Simulation summary

Crystal, lab value, Theory, Computed band gap [eV]
tetragonal strontium stannate, "SrSnO3 (Pnma): band gap 3.9 eV (powder, 295 K, UV-Vis-NIR reflectance)", LDA, 1.77